Computed values

crystal	space group	experimental value	method	V/N [Å^3/atom]
defect stannite ZnIn$_2$Se$_4$	I$\bar{4}$2m	ZnIn2Se4 (I-4): volume 26.60 Å³/atom (diffraction)	PBE	28.7